Computed values

When C15 TiCo2 [Fd-3m] (+3% uniaxial strain along [001], other dimensions held) is calculated with SevenNet-0 (machine-learned potential), the ΔE vs. the undeformed cell is 6.941 meV per atom and the stress along the uniaxial loading direction (positive for tension) is 5.853 GPa.
When rhombohedral potassium niobium oxide [R3m] (uniaxial strain ∥ [11-20]: -0.8%) is calculated with PET-OMAD-S (machine-learned potential), the ΔE vs. the undeformed cell is 0.351 meV per atom and the stress along the uniaxial loading direction (positive for tension) is -1.080 GPa.
We ran DFT (PBEsol) on Si3Ge3N8 [Pm] and found that its hole eff. mass (directional harmonic avg.) is 1.288 m_0.
When orthorhombic Ti$_2$N$_2$O [Cmc2$_1$] (under biaxial strain of -3% in the (100) plane, other dimensions fixed) is calculated with rSCAN, the hole eff. mass (directional harmonic avg.) is 2.484 m_0, the ΔE vs. the undeformed cell is 12.45 meV per atom and the half-trace of the in-plane stress tensor (compression negative) is -3.426 GPa.
When rhombohedral CoPt$_2$Ni [R-3m] is calculated with PET-OMat-S (machine-learned potential), the mean atomic volume is 13.5 Å³/atom.
When alpha-Zn3P2 [P42/nmc] is calculated with TASK, the calculated smallest valence-to-conduction band gap at the same k-point is 1.145 eV. In the lab, Zn3P2 (P42/nmc) shows a band gap of 1.5 eV (tetragonal, direct).
We ran GLLB-SC on an atomically thin sheet of bismuth trichloride (under an in-plane biaxial strain of +2.4%) and found that its calculated smallest valence-to-conduction band gap at the same k-point is 5.450 eV.
We ran DFT (r2SCAN) on hexagonal La$_3$AgGeS$_7$ [P6$_3$] (under biaxial strain of +1% in the (0001) plane) and found that its calculated E$_g$ is 2.28 eV. In the lab, unstrained La3AgGeS7 (hexagonal, P63) shows a band gap of 2.5 eV.
We ran DFT (PBE) on monoclinic Co$_2$SbAsS$_2$ [P2$_1$] and found that its mean atomic volume is 15.6 Å³/atom.
When NaCl-type lithium hydride (under biaxial strain of -2% in the (111) plane) is calculated with GW (G0W0 from PBE), the calculated E$_g$ is 4.80 eV.
When rhombohedral NaNdS$_2$ [R-3m] (under biaxial strain of +1% in the (0001) plane) is calculated with revPBE, the largest local magnetic moment (spin contribution) is 3.132 Bohr magnetons.
When tetragonal Sc$_2$PCl$_3$ [P4/mmm] is calculated with DFT (PBE), the c$_{33}$ is 185.0 GPa, the c$_{44}$ is 18.18 GPa, the isotropic Poisson ratio (VRH) is 0.257, the longitudinal wave velocity of the polycrystalline aggregate is 6.295 km/s, the transverse wave speed c$_T$ in a polycrystalline solid is 3.602 km/s and the Debye temperature from elastic constants is 419.4 K.
When orthorhombic CdZnSSe [Pmm2] is calculated with HSE06@PBE, the calculated smallest valence-to-conduction band gap at the same k-point is 1.760 eV. When Cd0.5Zn0.5S0.5Se0.5 (wurtzite, P63mc) is measured, the band gap is 2.45 eV (film, 300 K, optical transmission).
When rhombohedral Ta$_5$CB$_4$ [R-3m] (at 3 GPa) is calculated with DFT (PBE), the mean atomic volume is 11.7 Å³/atom.
We ran HSE06@PBE on trigonal Mg$_8$S$_7$Se [P3m1] (uniaxial strain ∥ [1-100]: -0.5%) and found that its calculated E$_g$ is 3.50 eV.
When rhombohedral InAlO$_3$ [R32] (uniaxial strain ∥ [1-100]: +2.25%, transverse dimensions constant) is calculated with DFT (PBEsol), the nearest-neighbor distance averaged over all atoms is 1.981 Å, the shortest O–neighbor distance in the first coordination shell is 1.925 Å and the d$_{max}$ from O to its first coordination shell is 2.102 Å.